Compound, Space group, Case, experiment, Theory, Remark, Result
ordered HgSe0.5Te0.5, "P3m1, no. 156", -, -, PBE, doubtful, shear modulus (Hill average) 11.64 GPa; Young's modulus (Hill average) 31.61 GPa; elastic constant C11 52.57 GPa; elastic constant C12 33.42 GPa; elastic constant C13 24.05 GPa; elastic constant C33 66.05 GPa
Y2NiSiO6, P4/mmm, -, -, PET-OMat-S (machine-learned potential), -, volume 10.4 Å³/atom
ordered Hf0.75Zr0.25O2, "P1, no. 1", +0.5% biaxial strain in the (001) plane, -, PBEsol, -, calculated smallest direct gap 4.311 eV
Zr3Se, "P6_322, no. 182", -, -, PBE, -, density of states within about 0.2 eV of the Fermi level 0.688 states/eV per atom
K3TaNb2O9, "Cm, no. 8", -, -, PBE, -, electron effective mass 0.50 m_e
T′-praseodymium cuprate, -, +0.8% biaxial strain in the (001) plane, "unstrained Pr2CuO4 (I4/mmm): ordered moment = 0.45 μB (single crystal, for Cu, 20 K, single-crystal neutron diffraction)", r2SCAN, -, density of states within about 0.2 eV of the Fermi level 0.453 states/eV per atom; spin polarisation near the Fermi level 80.96 %; largest spin moment on one atom 1.712 μB
PtNi3Al4, "Pm, no. 6", -, -, PBE, -, lowest optical phonon at the zone centre (negative if imaginary) 102.1 cm⁻¹
Sc5AlN6, "P2/m, no. 10", -, -, PBEsol, -, volume 10.7 Å³/atom